Calculated properties

* cubic PdTl2 (space group Fm-3m): r²SCAN formation energy per atom -0.14 eV atom⁻¹
* AgBi2 (space group I4/mcm): r2SCAN+rVV10 formation energy per atom 0.15 eV atom⁻¹
* monoclinic CsGaS3 (space group P21/c), temperature: 300: Boltzmann equation in PET-MAD, on a structure that the potential relaxed and DFT didn't relative coherence contribution to the lattice thermal conductivity at 300 K (BTE, machine-learned potential) 27 %, proportion of heat-carrying phonon scattering due to 4-phonon interactions at 300 K (Peierls-Boltzmann equation, machine-learning force field) 17 %, κ-weighted median phonon MFP (MLIP, BTE, 300 K) 4.6 nm
* cubic Pt2CuZn (space group Fm-3m): r²SCAN bulk resistivity at room temperature 2.5 μΩ·cm
* triclinic VH2BO5 (space group P-1): HSE06 theoretical direct gap E_g^dir 4.10 eV
* orthorhombic NaZr2N3 (space group Immm): PBEsol, harmonic softest optical mode frequency at q = 0 in GGA-PBEsol (negative if unstable) 154 1/cm, highest zone-centre vibrational frequency in PBEsol neglecting LO–TO splitting 612 1/cm, minimum phonon wavenumber over wave vectors that double the unit cell (DFT-PBEsol, negative when imaginary) 71 1/cm, GGA-PBEsol frequency of the leading phonon instability (negative, 0 if absent) 0 1/cm, maximum phonon frequency (PBEsol) 659 1/cm, centroid of the PBEsol phonon density of states 345 1/cm
* orthorhombic LiSbN2 (space group Pmc21): r2SCAN+rVV10 theoretical energy gap 1.30 eV
* cubic PdSn4 (space group Im-3m): r2SCAN, from the optical spectrum intraband plasma frequency 8.34 eV
* CaInI3 (space group Cmcm): r2SCAN+rVV10 electron DOS mass 0.59 m₀, smallest principal value of the conduction-band effective mass tensor 0.39 m₀, heaviest principal electron mass 0.93 m₀, energy separation to the next conduction band at the CBM 0.51 eV, hole density-of-states effective mass 1.96 m₀, hole effective mass in the lightest direction 1.56 m₀
* KAuTe (space group Cmcm), temperature: 600, doping: 20: a relaxation time of 10 fs in r2SCAN with spin-orbit coupling n-type PF_max (600 K, τ = 10 fs) 16.5 μW/(cm K²), p-type power factor maximised over carrier concentration at 600 K for a 10 fs scattering time 27.1 μW/(cm K²)
* tetragonal LaTcSi3 (space group I4mm): r²SCAN formation energy per atom -0.55 eV atom⁻¹
* K3Ta3O6(BO3)2 (space group P-62m): r²SCAN (remark: without LO-TO splitting) top zone-centre optical mode 1338 1/cm
* tetragonal potassium tetrafluoroborate (space group I-42m): PBEsol net magnetic moment μ 0.00 μ_B/atom
* BaPd2H3 (space group R-3m): a learned potential, on a structure that the potential relaxed and DFT didn't equilibrium volume V_0 from ML force field relaxation only (no DFT relaxation) 15.17 Å3/atom, ΔE_f with both energy and relaxation from an ML potential instead of DFT -0.226 eV atom⁻¹, energy relative to competing phases from a machine-learning potential, on a geometry optimized with the potential but not with DFT 206 meV/atom
* hexagonal Ba5Zn2Ga3Pb (space group P-6m2): r²SCAN ρ_ph(300 K) along the best-conducting direction (r2SCAN) 42.12 μΩ·cm
* Li2Zn3SiAs4 (space group I-42m): HSE06 theoretical direct gap E_g^dir 1.44 eV
* beta-lithium phosphate: r²SCAN mean atomic volume 9.6 Å3/atom [lab value: volume 9.72 Å³/atom (diffraction)]
* rhombohedral GaAlP2 (space group R3m): r²SCAN theoretical Kane parameter E_p for the transition across the lowest direct bandgap 6.83 eV
* C15 Laves phase BaRh2: PBEsol calculated density 9.75 g/cm³, N(E_F) 1.65 per eV per atom
* SrAlSiH (space group P3m1): a fit to the RPA's screening (on r2SCAN's bands) inverse screening length 1.19 Å⁻¹
* orthorhombic Cs2InF5 (space group Cmmm): r²SCAN ΔE vs. competing phases 38 meV/atom
* cubic CsAlSiO4 (space group F-43m): r²SCAN calculated density 3.57 g/cm³, ΔE vs. competing phases 48 meV/atom, cohesive energy of the solid 5.89 eV atom⁻¹
* hexagonal Ba2Mo3As3 (space group P-6m2): PBEsol net magnetic moment μ 0.00 μ_B/atom
* trigonal LiLaAu2P2 (space group P-3m1): r²SCAN bulk resistivity at room temperature 57.6 μΩ·cm